Computed values

- ordered Ge$_{0.25}$Si$_{0.75}$C (P3m1): DFT-LDA volume per atom 10.4 Å3/atom
- Ni3In2Bi2 (C2/m), +4.5% biaxial strain in the (100) plane: optB88-vdW volume per atom 21.6 Å3/atom
- C (Fd-3m), +2% biaxial strain in the (001) plane: GFN1-xTB (tight binding) volume per atom 5.7 Å3/atom; vs observed: unstrained C (Fd-3m): volume 5.67 Å³/atom (313 K, diffraction)
- S$_2$Se$_2$SnTi (P3m1): r²SCAN+rVV10 (remark: doubtful: the gap is so narrow that the bands may be inverted) hole effective mass (harmonic mean over directions) 0.196 m0
- Zn3SiGe2N6 (C2/m): r2SCAN meta-GGA (remark: doubtful) hole effective mass (harmonic mean over directions) 0.649 m0
- AuS (F$\bar{4}$3m): DFT (PBEsol) D(E) averaged from about 0.2 eV below to about 0.2 eV above E$_F$ 0.756 states/eV per atom, mean Fermi speed 5.616 10⁵ m/s, VRH shear modulus G 6.90 GPa, Young's modulus (Voigt–Reuss–Hill average) 20.19 GPa, relative energy vs. the wurtzite polymorph 0.85 meV per atom, Poisson's ratio ν$_H$ in the Hill approximation 0.463
- HfN$_3$RuW (I4mm): revPBE (remark: doubtful: it includes the strain energy of another functional's geometry) formation enthalpy -0.13 eV/atom
- Al$_2$N$_4$ScY (Pmm2): r²SCAN+rVV10 electron effective mass m* 0.37 m0
- O$_8$TiV$_3$ (P2/m), at 15 GPa: rSCAN D(E) averaged from about 0.4 eV below to about 0.4 eV above E$_F$ 0.389 states/eV per atom, DOS spin polarization near E$_F$ 99.23 %, maximum atom-resolved spin moment 1.254 μB
- LaLuAl2O6 (Pmma), Pmma order with 33% unlike pairs: DFT (PBE) relative energy vs. Imm2 ordering 6.824 meV per atom
- Ga$_2$Sr (P6/mmm), uniaxially strained by +1.6% along [1$\bar{1}$00]: PET-OMAD-S (machine-learned potential) strain energy 1.615 meV per atom, uniaxial tensile stress (negative in compression) 1.279 GPa
- Al2AsSb (P-4m2): PW91 calculated energy gap 0.71 eV
- O$_4$SnZn$_2$ (I$\bar{4}$2d): HSE06@PBE calculated smallest direct gap 2.613 eV
- ordered Sb$_2$S$_{1.5}$Te$_{1.5}$ (C2/m), at 3 GPa: r²SCAN+D3(BJ) volume per atom 27.0 Å3/atom
- WMo3S8 (P-6m2), -1.6% biaxial strain in the (0001) plane: GFN1-xTB (tight binding) (remark: doubtful: it relaxed to a cell whose proportions differ from the given one's by over 8%) volume per atom 17.1 Å3/atom
- S$_2$W (P6$_3$/mmc): PBE+D3(BJ) hole effective mass (harmonic mean over directions) 0.636 m0; vs observed: S2W (single-layer 2H, P63/mmc): hole mass 0.45 m_e (monolayer, doped, 85 K, ARPES)
- Al$_3$Gd$_{10}$Ru (P6$_3$/mmc): PBE+U volume per atom 28.2 Å3/atom
- LaSb5O12 (R-3m), -1.2% biaxial strain in the (0001) plane: revPBE volume per atom 15.2 Å3/atom; vs observed: unstrained LaSb5O12 (R-3m): volume 13.96 Å³/atom (293 K, diffraction)
- ordered In$_{0.5}$Ga$_{0.5}$P (Pmn2$_1$), biaxial ε$_∥$ = -1.5%, (001) plane: DFT (PBE) (remark: doubtful) average ε$_∞$ 11.05, mean long-wavelength refractive index 3.325
- AlBN2 (Amm2), at 1 GPa: rVV10 volume per atom 11.1 Å3/atom
- hcp Co: DFT-LDA (remark: doubtful) mean Fermi speed 3.518 10⁵ m/s
- La$_2$MgO$_4$ (I4/mmm), +0.75% [110]/[001] shear strain: DFT (PBEsol) (remark: doubtful) hole effective mass (harmonic mean over directions) 1.754 m0
- MnCuGa2 (P4/mmm): PET-OMat-S (machine-learned potential) formation enthalpy -0.09 eV/atom
- MnBiFe2O6 (R3): PET-OMat-S (machine-learned potential) (remark: not the ground state) minimum optical phonon frequency ω$_{min}$ at the Γ point (imaginary modes negative) -470.3 cm⁻¹
- ordered Hg$_{0.75}$Zn$_{0.25}$ (Pm$\bar{3}$m): DFT (PBEsol) a 4.373 Å, mass density 13.25 g cm⁻³, average nearest-neighbor distance 3.092 Å
- GeV$_3$ (Pm$\bar{3}$n), constrained to the V$_3$Sn lattice: DFT (PBEsol) calculated energy gap 0.00 eV; vs observed: unstrained GeV3 (Pm-3n): band gap 0 eV (a metal, no gap)
- HgBr2, sheet: DFT (PBE) hole effective mass (harmonic mean over directions) 1.234 m0
- GeIr$_7$Si (P3m1): MACE-MPA-0 (machine-learned potential) formation enthalpy 0.04 eV/atom
- AlGa$_2$InS$_6$ (Cm): DFT (PBEsol) minimum first-shell coordination distance d$_{min}$ of Al 2.375 Å, longest Al–X distance (X = first-shell neighbor) 2.549 Å
- MgZn7O8 (Pm): PBE0@PBE calculated energy gap 3.48 eV
- Al$_2$HfMgO$_6$ (Imm2): DFT (PBEsol) calculated smallest direct gap 3.928 eV
- MoSSe$_3$W (P3m1): rSCAN (remark: doubtful: it includes the strain energy of another functional's geometry) formation enthalpy -0.76 eV/atom